formula & space group & system & functional & remark & result & lab value \\
\hline
AgSn$_{5}$ & Cmmm & (1 0 0) facet, 10.0 Å thick & PBEsol & - & calculated energy band gap 0.00 eV & - \\
Bi$_{3}$InTe$_{6}$ & Cmc2$_{1}$ & (1 1 0) facet, 9.6 Å thick & PET-OMat-S (machine-learned potential) & - & surface energy γ -0.01 J/m² & - \\
Ti$_{3}$Ge & Pm-3n & zinc incorporated on the germanium sublattice (ZnGe), site fraction 1/8 & PBEsol & - & substitution energy 1.32 eV & - \\
Pd$_{6}$CuGa & P4/mmm & neutral missing palladium atom (VPd) (site 1 of 2), 32-atom host supercell, chemical potentials taken from the elemental phases & MACE-MPA-0 (machine-learned potential) & - & E$_{form}$ 1.07 eV & - \\
Ba$_{2}$LaO$_{3}$ & Immm & (0 1 0) facet, 10.6 Å thick & rev-vdW-DF2 & doubtful: it includes the strain energy of another functional's geometry & surface energy γ 0.51 J/m² & - \\
monoclinic Lu$_{2}$O$_{3}$ & - & - & r2SCAN & - & V/N 12.8 A^3/atom & Lu2O3 (I213): volume = 14.02 Å³/atom (diffraction) \\
In$_{3}$Al$_{2}$SbAs$_{4}$ & Cm & - & MACE-MPA-0+D3(BJ) (machine-learned potential) & - & V/N 27.0 A^3/atom & - \\
MgCu5 & R32 & (10-10) surface, 7.8 Å film & HSE06 & doubtful: it includes the strain energy of another functional's geometry & surface energy γ 1.33 J/m² & - \\
I3 K2 Rb1 & P$\bar{3}$m1 & - & HSE06 & - & formation enthalpy -1.70 eV atom⁻¹ & - \\
FeIr$_{2}$Rh & I4/mmm & (1 0 0) facet, 7.6 Å thick & PBEsol & - & calculated energy band gap 0.00 eV & - \\
PbCd$_{4}$S$_{3}$Se$_{2}$ & C2/m & iodine incorporated on the selenium sublattice (ISe), site fraction 1/10 & PBEsol & doubtful: the k-points may have missed a band edge, or a crossing of bands & calculated maximum bandgap in the neighbourhood of the Fermi energy 0.333 eV; calculated E$_{LUMO}$ − E$_{HOMO}$ 0.000 eV & - \\
MnNiSe$_{3}$ & R-3 & (0001) facet, 10.5 Å thick & PBEsol+DMFT & - & highest long-lived on-site d-electron moment in the paramagnetic (PM) phase 3.027 μ_B; highest instantaneous on-site magnetic moment of the d electrons 3.298 μ_B & - \\